{"compound": "GaMn3", "space_group": "#223", "system": "under uniaxial strain of +1% in the [111] direction", "method": "r2SCAN meta-GGA", "D(E) averaged from about 0.2 eV below to about 0.2 eV above E_F [states/eV per atom]": 0.415, "near-E_F spin polarization [%]": -11.15, "maximum atom-resolved spin moment [μB]": 3.774, "measured": "unstrained GaMn3 (I4/mmm): ordered moment = 2 μB (powder, for Mn, neutron diffraction)"}
{"compound": "AlNbTe4", "space_group": "I222", "system": "+2.25% shear strain between [010] and [001]", "method": "rev-vdW-DF2", "elastic strain energy [meV per atom]": 0.465, "τ [GPa]": 0.185}
{"compound": "Al2GaAsSb2", "space_group": "#6", "method": "DFT (PBE)", "hole conductivity effective mass (directional harmonic mean) [m0]": 0.258, "arithmetic mean of the Voigt and Reuss shear moduli [GPa]": 31.81, "Hill-averaged Young's modulus [GPa]": 79.34, "Poisson's ratio (Voigt–Reuss–Hill average)": 0.247, "Vickers hardness (empirical model) [GPa]": 4.803}
{"compound": "HfSe2", "system": "atomically thin sheet, biaxial strain ε_∥ = +0.8%", "method": "DFT-LDA", "lowest optical phonon frequency at Γ (imaginary shown as negative) [1/cm]": 97.01}
{"compound": "Fe2Te3", "space_group": "#163", "method": "PET-OMat-S (machine-learned potential)", "ΔH_f [eV per atom]": -0.06}
{"compound": "ordered CdSe0.75Te0.25", "space_group": "#156", "system": "under uniaxial strain of +3% in the [0001] direction", "method": "bond-order (force field)", "lowest optical phonon frequency at Γ (imaginary shown as negative) [1/cm]": 37.12}
{"compound": "PtIr", "space_group": "#12", "system": "at 2 gigapascals", "method": "DFT (PBE)", "D(E) averaged from about 0.2 eV below to about 0.2 eV above E_F [states/eV per atom]": 1.293, "Fermi velocity averaged over the Fermi surface [10⁵ m/s]": 3.876}
{"compound": "Au4OS", "space_group": "#215", "method": "PBE+U", "volume [Å^3/atom]": 21.7}
{"compound": "SnTaPb2O6", "space_group": "#123", "system": "at 2.5 gigapascals", "method": "DFT (PBE)", "volume [Å^3/atom]": 13.9}
{"compound": "Cd2ZnTe3", "space_group": "P3m1", "method": "DFT (PBE)", "calculated E_g (direct) [eV]": 0.579}
{"compound": "Ag2NiGe", "space_group": "P3m1", "system": "at 5 GPa", "method": "vdW-DF2", "remark": "doubtful: the k-mesh, or the interpolation on it, may be too coarse", "D(E) averaged from about 0.2 eV below to about 0.2 eV above E_F [states/eV per atom]": 0.398, "Fermi velocity averaged over the Fermi surface [10⁵ m/s]": 5.957}
{"compound": "CoTi3Si8", "space_group": "#221", "method": "r2SCAN meta-GGA", "ΔH_f [eV per atom]": -0.10}
{"compound": "MoWNi2O8", "space_group": "#12", "method": "PBE+U", "volume [Å^3/atom]": 12.8}
{"compound": "Ge3As4", "space_group": "#173", "method": "SevenNet-0 (machine-learned potential)", "lowest optical phonon frequency at Γ (imaginary shown as negative) [1/cm]": 18.01}
{"compound": "ordered ZnS0.75Se0.25", "space_group": "#156", "method": "r²SCANh", "calculated band gap E_g [eV]": 2.65}
{"compound": "HgSnAsBi", "space_group": "R3m", "method": "DFT (PBE)", "volume [Å^3/atom]": 35.2}
{"compound": "CsCl-type ZnY", "method": "DFT-LDA", "volume [Å^3/atom]": 20.9, "measured": "volume = 22.56 Å³/atom (diffraction)"}
{"compound": "ordered PtS0.75Se1.25", "space_group": "#156", "system": "+4.5% shear, axes [0001] and [1-100]", "method": "DFT-LDA", "D(E) averaged from about 0.4 eV below to about 0.4 eV above E_F [states/eV per atom]": 0.235}
{"compound": "SnTiS2Se2", "space_group": "#10", "method": "DFT-LDA", "D(E) averaged from about 0.2 eV below to about 0.2 eV above E_F [states/eV per atom]": 0.267}
{"compound": "Hf3Si3N8", "space_group": "#146", "method": "DFT-LDA", "hole conductivity effective mass (directional harmonic mean) [m0]": 1.842}
{"compound": "pyrite-type GeO2", "method": "DFT (PBE)", "calculated E_g (direct) [eV]": 0.760, "measured": "GeO2 (rutile, P42/mnm): band gap = 4.68 eV"}
{"compound": "Mn6Mo4Zr3B", "space_group": "#194", "method": "DFT (PBE)", "net magnetization [μB per atom]": 0.94}
{"compound": "TaNbC2", "space_group": "P4/mmm", "method": "DFT-LDA", "volume [Å^3/atom]": 10.8}
{"compound": "TaScO4", "space_group": "#115", "system": "keeping the YTaO4 lattice", "method": "DFT (PBE)", "remark": "doubtful", "hole conductivity effective mass (directional harmonic mean) [m0]": 1.860}